First-principles data

With PET-OMat-S (machine-learned potential), we obtain for AlBaSiH (P3m1) (remark: without LO-TO splitting) a top zone-centre optical mode of 1258 1/cm.
Calculations on GeSiO4 (Cmmm) (-1% (100) biaxial strain) with PBE (remark: without LO-TO splitting) yield a top zone-centre optical mode of 868 1/cm.
With rev-vdW-DF2, we obtain for SnGeO2 (P4/nmm) (uniaxial strain ε = +2% along [110]) (remark: without LO-TO splitting) a top zone-centre optical mode of 513 1/cm.
With MACE-MPA-0 (machine-learned potential), we obtain for Pd6GeSi2 (P-62m) (remark: without LO-TO splitting) a top zone-centre optical mode of 341 1/cm.
Calculations on Li3AgH8N4 (I-4) with PET-OMAD-S (machine-learned potential) (remark: without LO-TO splitting) yield a top zone-centre optical mode of 3375 1/cm.
Calculations on WSiC2 (P3m1) with PBEsol (remark: without LO-TO splitting) yield a top zone-centre optical mode of 779 1/cm.
With r²SCAN, we obtain for MnSe (P63/mmc) (remark: without LO-TO splitting) a top zone-centre optical mode of 218 1/cm.
With PBEsol, we obtain for AlCdInO4 (R3m) (remark: without LO-TO splitting) a top zone-centre optical mode of 672 1/cm.
Calculations on NbZrHf2O8 (Pmm2) with SevenNet-0 (machine-learned potential) (remark: without LO-TO splitting) yield a top zone-centre optical mode of 607 1/cm.
Calculations on SnPbCs2I6 (P4/mmm) with PET-OMAD-S (machine-learned potential) (remark: without LO-TO splitting) yield a top zone-centre optical mode of 114 1/cm.
With PET-OMAD-S (machine-learned potential), we obtain for Bi3Sb (R3m) (+0.5% biaxial strain in the (0001) plane) (remark: without LO-TO splitting) a top zone-centre optical mode of 126 1/cm.
Measurements on unstrained WZnO4 (wolframite, P2/c) find a highest zone-centre phonon of 906.9 cm⁻¹ (highest Raman-active mode (Ag); infrared modes not listed, Raman spectroscopy). With PBEsol, we obtain for wolframite-type WZnO4 (under uniaxial strain of +1.5% in the [100] direction, other dimensions fixed) (remark: without LO-TO splitting) a top zone-centre optical mode of 867 1/cm.
Experimentally, Si0.5Ge0.5 (diamond-type random alloy, Fd-3m) has a highest zone-centre phonon of 490 cm⁻¹ (film, 300 K, Raman scattering). Calculations on zinc-blende SiGe (pressurized to 6 GPa) with CHGNet 0.3.0+D3(BJ) (machine-learned potential) (remark: without LO-TO splitting) yield a top zone-centre optical mode of 376 1/cm.
Calculations on Co2TaTi (P4/mmm) with PET-OMat-S (machine-learned potential) (remark: without LO-TO splitting) yield a top zone-centre optical mode of 270 1/cm.
With PET-OMat-S (machine-learned potential), we obtain for NbTa2PO10 (Pm) (remark: without LO-TO splitting) a top zone-centre optical mode of 1239 1/cm.
In the lab, unstrained Se (trigonal, P3121) shows a highest zone-centre phonon of 237 cm⁻¹ (A1 mode, Raman scattering). Calculations on Se (P3121) (+1% biaxial strain in the (0001) plane) with PBE+D3(BJ) (remark: without LO-TO splitting) yield a top zone-centre optical mode of 205 1/cm.